compound  space group  system  method  remark  result  measured
C14 TiCr₂  P6₃/mmc  -2.25% biaxial strain in the (10-10) plane  DFT (r2SCAN)  -  volume 12.9 Å³ per atom  unstrained TiCr2 (P63/mmc): volume 14.05 Å³/atom (diffraction)
V₂CrFe  Fm3̄m  -  hybrid DFT (HSE06)  -  density of states within about 0.2 eV of the Fermi level 0.226 states/eV per atom; shear modulus (Hill average) 142.6 GPa; Young's modulus (Hill average) 361.7 GPa; elastic constant C11 550.4 GPa; elastic constant C12 115.7 GPa; elastic constant C44 106.8 GPa  -
HfSnPtS₆  P3m1  -  r2SCAN+D3(BJ)  -  lattice constant a 3.603 Å; lattice constant c 17.01 Å; density 5.944 g/cm³; mean distance to the nearest neighbour 2.495 Å  -
rock-salt YN  -  +1.6% biaxial strain in the (110) plane  DFT (r2SCAN)  -  lowest optical phonon at the zone centre (negative if imaginary) 149.0 cm⁻¹  -
HfSiGe₂O₈  P1̄  P-1 order with 50% unlike pairs  DFT (r2SCAN)  -  formation energy -2.54 eV per atom  -
SbP₃Se₆  P2₁/m  -  N12-SX  -  calculated band gap 0.61 eV  -
VTe₂  P6̄m2  spins ferromagnetic  hybrid DFT (HSE06)  -  net magnetic moment 0.33 μB per atom  -
C₁₄H₁₄I₆Sn  Cc  at 3 GPa  DFT (LDA)  doubtful: the gap is so narrow that the bands may be inverted  hole mass (harmonic mean over directions) 0.886 m_e  -
MnRh₂Cd₄  P4/mmm  -  MACE-MPA-0 (machine-learned potential)  -  formation energy 0.01 eV per atom  -
MoFe₄Au  F4̄3m  -  DFT-PBEsol  doubtful  formation energy 0.02 eV per atom  -
Cu₂Ga₂Sn  P3̄m1  on the lattice of Rh2Ga2Sn  PET-OMat-S (machine-learned potential)  -  elastic constant C11 51.69 GPa; elastic constant C12 94.62 GPa; elastic constant C13 78.37 GPa; elastic constant C33 79.71 GPa; elastic constant C44 12.33 GPa  -
Ti₄CrN₅  R3̄m  -  BEEF-vdW  -  density of states within about 0.2 eV of the Fermi level 0.416 states/eV per atom; spin polarisation near the Fermi level -7.80 %; largest spin moment on one atom 2.371 μB  -
MgNiPtIn  P4/mmm  -  DFT-PBEsol  -  density of states within about 0.4 eV of the Fermi level 0.398 states/eV per atom  -
IFCl2  P-1  -  rVV10  doubtful  hole mass (harmonic mean over directions) 7.630 m_e  -
Pb₃SnTe₄  C2/m  +0.5% biaxial strain in the (001) plane  MS2  -  calculated smallest direct gap 0.560 eV  -
Zn₃HgSe₄  Pmm2  -  DFT (r2SCAN)  -  formation energy -0.68 eV per atom  -